{"compound": "MoRh6Ga", "space_group": "P4/mmm", "system": "+2.4% uniaxial strain along [100]", "method": "PBEsol", "average DOS within approximately ±0.2 eV of the Fermi level [states/eV per atom]": 0.695, "ΔE vs. the undeformed cell [meV atom⁻¹]": 8.913, "uniaxial stress (tension positive) [GPa]": 8.314}
{"compound": "WSe2", "space_group": "P-6m2, #187", "method": "evGW@r²SCAN", "computed minimum direct band gap [eV]": 2.354, "observed": "WSe2 (P63/mmc): smallest direct gap 1.69 eV (as the energy of the A exciton, extrapolated to 0 K, by reflectance contrast spectroscopy, on a flake 20 nm thick)"}